{"formula": "CeOs4P12", "sg": "Im-3", "xc": "PBE0", "a-axis lattice constant [Å]": 8.050, "lab value": "a = 8.063 Å (X-ray diffraction)"}
{"formula": "CdP4", "sg": "P21/c", "xc": "HSEsol", "a-axis lattice constant [Å]": 5.233, "unit-cell edge length b [Å]": 5.116, "unit-cell parameter c [Å]": 7.577, "angle β between lattice vectors a and c [°]": 99.11, "lab value": "a = 5.27, b = 5.19, c = 7.66 Å (X-ray diffraction, on the paper's own axes)"}
{"formula": "A15 trivanadium silicide", "xc": "r2SCAN", "shear modulus (isotropic average) [GPa]": 86.4, "aggregate Young's modulus [GPa]": 227, "Poisson coefficient ν in the isotropic approximation": 0.316, "elastic stiffness constant C11 [GPa]": 336, "elastic stiffness constant C12 [GPa]": 141, "elastic stiffness constant C13 [GPa]": 141, "lab value": "Young's modulus = 213 GPa (ultrasonic), Poisson's ratio = 0.298, C11 = 233.6 GPa (single crystal, 77 K, ultrasonic), C12 = 151 GPa (single crystal, 77 K, ultrasonic)"}
{"formula": "Cs2CrO4 (cesium chromate)", "sg": "Pnma, No. 62", "xc": "PBE+U", "calculated band gap [eV]": 3.11}
{"formula": "ZrSiS", "sg": "P4/nmm", "xc": "B3LYP", "shear modulus (isotropic average) [GPa]": 87.4, "aggregate Young's modulus [GPa]": 212, "Poisson coefficient ν in the isotropic approximation": 0.212, "elastic stiffness constant C11 [GPa]": 261, "elastic stiffness constant C12 [GPa]": 54.8, "elastic stiffness constant C13 [GPa]": 72.6}
{"formula": "BaMn2As2 (barium manganese arsenide)", "sg": "I4/mmm, No. 139", "case": "on the r2SCAN structure", "xc": "G0W0 from r²SCAN+U", "calculated band gap [eV]": 1.01, "lab value": "band gap = 0.86 eV (single crystal, infrared transmission)"}
{"formula": "K2B4O7 (potassium tetraborate)", "sg": "P-1, No. 2", "xc": "PET-OMATPES (a learned potential that was trained on r²SCAN), at its own relaxed structure and not DFT's", "heat of formation [eV/atom]": -2.57, "lab value": "K2B4O7 (phase not stated): formation enthalpy = -796.9 kcal/mol (polycrystal, 298 K, solution calorimetry)"}
{"formula": "PtAs2", "sg": "Pa-3", "xc": "PBE+D3", "heat of formation [eV/atom]": -0.53, "lab value": "formation enthalpy = -0.607 eV per atom (give or take 0.051, at 298 K, from decomposition pressures by torsion effusion)"}
{"formula": "6H-perovskite Ba3O9Sb2Zn", "xc": "HSE06", "a-axis lattice constant [Å]": 5.863, "unit-cell parameter c [Å]": 14.498, "lab value": "a = 5.857 Å (6-layer polytype, 295 K, powder X-ray diffraction)"}
{"formula": "Cr3Si-type trimolybdenum silicide", "xc": "PBE0", "heat of formation [eV/atom]": -0.34, "lab value": "formation enthalpy = -125 kJ/mol (give or take 0.016, at 298 K, by combustion calorimetry)"}
{"formula": "BiMn2O5", "sg": "Pbam, No. 55", "xc": "HSE06", "remark": "in its own antiferromagnetic order", "net magnetic moment μ [μB per atom]": 0.00}
{"formula": "cesium silver bismuth chloride double perovskite", "xc": "PBEsol", "a-axis lattice constant [Å]": 10.671, "lab value": "a = 10.751 Å (single crystal, 293 K, single-crystal X-ray diffraction)"}